Computed values

formula, symmetry, case, theory, remark, result, measured
Fe1 Li1 O4 Ti1, Imma, -, r2SCANh, -, maximum on-site magnetic moment 3.98 μB; magnetization 0.00 T; min(E_non-FM) − E_FM -15 meV per magnetic atom, "Fe1 Li1 O4 Ti1 (spinel, Fd-3m): saturation moment per atom 0.02 μB (quenched from 1000 °C)"
Ba24Mn7SbO40, Imm2, -, r2SCAN+U, -, theoretical density 5.81 g/cc; energy relative to competing phases 63 meV atom⁻¹, -
zinc molybdate (010), P2/c, -, r2SCAN+rVV10, -, electron affinity E_ea calculated with a semilocal XC functional 4.79 eV; semi-local DFT ionization potential (IP) 7.29 eV, -
Cu1 Te2 Y1, P3m1, -, r2SCAN+rVV10, -, theoretical density 6.09 g/cc; energy relative to competing phases 30 meV atom⁻¹; crystal binding energy relative to isolated atoms 4.40 eV per atom, -
delafossite cuprous ferrite, R-3m, face: (0 1 2), a search for surface states (r2SCAN+U+rVV10), -, theoretical band gap at the surface 1.19 eV, -
In6MoO12, R-3, interstitial F, "the study of a defect (r2SCAN, against HSE06's band edges)", -, defect formation energy at mid-gap under the most favorable growth conditions 1.86 eV; interstitial E_f at E_F = E_g/2 (elemental chemical potential) -0.97 eV, -
Ag1 Cl4 Li1, C2/c, "scheme: MBD-FI, parts: layers", HSE06 without dispersion (on r2SCAN+D4's structures), -, HSE06 exfoliation energy without dispersion correction -1.9 meV/Å^2, -
Ag1 Ir3 La6, Cm, neutral vacancy on the Ir sublattice (VIr), r2SCAN meta-GGA, -, vacancy-induced change in total magnetic moment 1.82 μB, -
Bi3 Ge3 Y10, P-62m, -, r2SCAN+rVV10, -, formation energy per atom -0.89 eV per atom, -
Ag3 Ba1 Zn2, P6/mmm, -, r2SCAN+rVV10, -, elastic shear modulus 24 GPa; E-modulus 65 GPa, -
Ca2 O3 Sr1, P-3m1, -, HSE06 hybrid DFT, -, theoretical E_g (direct) 5.31 eV; theoretical electronic band gap E_g with SOC included 4.99 eV, -
Cu1 Ga12 In8 La11 O48, P1, -, r2SCANh, -, volume 13.5 Å3/atom, -
Al1 Mg8, I4/mmm, -, r2SCAN+rVV10, -, volume 21.7 Å3/atom, -
In2 Sn1 Te1 (101), P4/nmm, -, r2SCAN meta-GGA, perhaps lowered by a distortion, E_surf 0.20 J/m², -
Ca3 P4 Pd2 Zn2, P-3m1, -, HSE06 hybrid DFT, -, theoretical energy gap 0.00 eV, -
In1 O6 Y3 (111), Ia-3, against: water, r2SCAN+rVV10, -, semi-local DFT ionization potential (IP) 6.30 eV; electron affinity E_ea calculated with a semilocal XC functional 3.36 eV, -
MnInO3, P63/mmc, -, r2SCAN meta-GGA, the magnetic order is undecided, maximum on-site magnetic moment 3.13 μB; magnetization 0.00 T, "MnInO3 (P63cm): ordered moment 3.25 μB (for Mn, at 1.5 K, by neutron diffraction, on a powder)"
Cd2 La2 Zn15, R-3m, -, r2SCAN meta-GGA, -, theoretical energy gap 0.00 eV, -
nickel(III) oxide, R-3, -, r2SCAN meta-GGA, -, formation energy per atom -1.09 eV per atom, "Ni2O3 (phase not stated): formation enthalpy -489.5 kJ/mol, or -1.015 eV/atom"
Ba3 Lu2 O6, I4/mmm, -, r2SCAN+rVV10, -, volume 17.8 Å3/atom, -
NaSmO2, R-3m, -, HSE06 hybrid DFT, 4f levels left out, theoretical E_g (direct) 5.67 eV; theoretical electronic band gap E_g with SOC included 5.62 eV, -
Hf3Te, P4/nmm, -, r2SCAN meta-GGA, -, theoretical density 11.23 g/cc; energy relative to competing phases 57 meV atom⁻¹; crystal binding energy relative to isolated atoms 5.72 eV per atom; total DOS at the Fermi energy 0.86 per eV per atom, -
Ag1 In2 Sb1 Te2, I-4m2, -, r2SCAN+rVV10, -, theoretical density 5.84 g/cc; energy relative to competing phases 17 meV atom⁻¹; crystal binding energy relative to isolated atoms 2.99 eV per atom, -
Au4 Cd1 Pd7, P-1, -, r2SCAN meta-GGA, -, elastic shear modulus 46 GPa; E-modulus 126 GPa, -